Calculated properties

PBEsol gives SnSi2 (C2/m) a bulk modulus B0 of 71 GPa.

HSE06 predicts that Cs2Ag2HfSe4 (C222) has a calculated VBM–CBM gap of 2.66 eV.

r2SCAN+rVV10 predicts that InMnP (P4/nmm) (on the lattice of MgMnP) has a DOS within ~0.2 eV of EF of 0.572 states/eV per atom, an electron spin polarization in an energy window around EF of -16.76 % and a largest local magnetic moment (spin contribution) of 1.407 μB.

HSE06 predicts that wurtzite BP (P6_3mc) (+2.25% biaxial strain in the (11-20) plane, other dimensions held) (remark: without LO-TO splitting) has a top zone-centre optical mode of 817 cm-1. As measured, unstrained BP (zinc blende, F-43m) has a highest zone-centre phonon of 794 cm⁻¹ (300 K, Raman scattering).

r2SCAN predicts that Fr3At2IBr3Cl3 (Cm) has a calculated VBM–CBM gap of 2.22 eV.

SG4 gives ZnGeAs2 (Pna21) a ΔEf of -0.08 eV per atom. Experimentally, ZnGeAs2 (I-42d) has a formation enthalpy of -73.2 kJ/mol.

r2SCAN gives rhombohedral LaAlO3 (R-3c) (-3% biaxial strain in the (0001) plane) a lowest zone-centre optic mode frequency (negative when imaginary) of -92.92 cm-1, a mean clamped-ion dielectric constant of 4.453, a n∞ (orientational average) of 2.110 and a birefringence Δn (ne − no) of -0.001. In experiments on unstrained LaAlO3 (R-3c), the refractive index is 2 (single crystal, at 611 nm). In experiments on unstrained LaAlO3 (perovskite, R-3c), the electronic permittivity is 4.51 (single crystal, FTIR reflectivity with factorized TO-LO fit).

SevenNet-0 (machine-learned potential) gives LuNbO4 (Cmcm) an atomic volume of 16.1 A^3/atom.

evGW0@r2SCAN predicts that AlN (F-43m) (-1% biaxial strain in the (001) plane) has a calculated VBM–CBM gap of 5.20 eV. In experiments on unstrained AlN (zinc blende, F-43m), the band gap is 5.34 eV (indirect).

r2SCAN gives LuFCl2 (C2/c) (at 8 GPa) a maximum first-shell Cl–neighbour separation r_max of 3.293 Å and a relative volume variation of -9.408 %.

PET-MAD-S 1.6 (machine-learned potential) gives InGa3P2As2 (R3m) an average lattice thermal conductivity at 300 K of 18.73 W/(m·K), a κL (⊥ c, 300 K) of 21.62 W/(m·K), a κL,c(300 K) of 12.96 W/(m·K) and a directionally averaged lattice thermal conductivity at 300 K without isotope scattering of 19.00 W/(m·K).

HSE06 gives Cd6Te4SSe (Cm) a ΔEf of -0.65 eV per atom.

MS1 predicts that MgZnGeO4 (Cmc2_1) (remark: doubtful: the cell and its end members may not have kept one structure) has a mixing energy relative to Mg2GeO4 and Zn2GeO4 in the Cmc21 structure of 0.152 meV atom⁻¹.

CHGNet 0.3.0 (machine-learned potential) predicts that SrNiSi (P4/nmm) (+0.5% biaxial strain in the (001) plane) (remark: doubtful: it relaxed to a cell whose proportions differ from the given one's by over 8%) has a lowest zone-centre optic mode frequency (negative when imaginary) of -103.9 cm-1.

r2SCAN predicts that Rb2MgSiS4 (I-42m) has a lowest zone-centre optic mode frequency (negative when imaginary) of 54.18 cm-1.

CHGNet 0.3.0+D3(BJ) (machine-learned potential) predicts that black orthorhombic CsPbI3 (-1.6% uniaxial strain along [100]) (remark: without LO-TO splitting) has a top zone-centre optical mode of 92 cm-1.

PBEsol gives BaCu4As2 (Cmmm) a ΔEf of -0.37 eV per atom.

r2SCAN predicts that SnGe (F-43m) (+4.5% biaxial strain in the (001) plane) has a calculated VBM–CBM gap of 0.00 eV.

PBEsol predicts that Y2AsTe (R3m) (on the lattice of Sc2AsTe) has a phonon-limited basal-plane resistivity at 300 K of 19.60 μΩ cm, a phonon contribution to the c-axis resistivity at 300 K of 98.22 μΩ cm, an electron-phonon coupling strength λ of 0.230 and an electron mean free path λ (300 K) of 7.741 nm.

evGW0@r2SCAN predicts that PdTeO3 (P2_1/m) (+1% biaxial strain in the (001) plane, other dimensions held) has a calculated VBM–CBM gap of 2.10 eV.

r2SCAN+D3(BJ) predicts that Rb2K2Sr3CaAs4 (Fmm2) has a me* of 0.26 m₀.

PBEsol predicts that Cu3In (I4/mmm) (on the lattice of Cu3Al) has a DOS within ~0.2 eV of EF of 0.277 states/eV per atom and a Fermi-surface average of vF of 11.54 10⁵ m/s.

SevenNet-0 (machine-learned potential) predicts that SnSi3C2Ge2 (Pmm2) (remark: doubtful: it relaxed to a cell whose proportions differ from the given one's by over 8%) has an atomic volume of 16.3 A^3/atom.

revPBE0 predicts that InGaTe5 (Cmc21) (remark: doubtful: it includes the strain energy of another functional's geometry) has a mixing energy relative to In2Te5 and Ga2Te5 in the Cc structure of 9.275 meV atom⁻¹.

HSE06 predicts that PtAg3 (Pm-3m) (+3% uniaxial strain along [111], other dimensions held) (remark: doubtful: differences from other cells or methods may come from unequal k-meshes, smearings or other settings; without LO-TO splitting) has a top zone-centre optical mode of 164 cm-1.

LDA gives SeTe2 (P1) (+0.5% biaxial strain in the (001) plane) a lowest zone-centre optic mode frequency (negative when imaginary) of 52.27 cm-1.

PBEsol gives Au2InCuSb2 (R3m) a ΔEf of 0.01 eV per atom.

r2SCAN gives LiH3O2 (C2/m) (remark: doubtful: it includes the strain energy of another functional's geometry) a ΔEf of -1.38 eV per atom. Experimentally, it has a formation enthalpy of -188.77 kcal/mol, or -1.3643 eV/atom (single crystal, 298 K).

r2SCAN gives Mn3ReGa4Si4 (I4mm) a ρ of 8.192 g/cm³, an average nearest-neighbor distance of 2.475 Å, a cell length a of 4.355 Å, a c lattice constant of 15.86 Å, an average nearest-neighbor distance around Re (CN = 14) of 2.725 Å and an average nearest-neighbor distance around Mn (CN = 14) of 2.705 Å.

HISS+SOC gives Au6Pd (P4/mmm) an atomic volume of 18.3 A^3/atom.

LC-ωPBE gives K3VO4 (I-42m) (+2% biaxial strain in the (001) plane) a calculated VBM–CBM gap of 10.60 eV.

LAK gives ZrAlC (P4/nmm) (remark: doubtful: it includes the strain energy of another functional's geometry) a ΔEf of -0.60 eV per atom.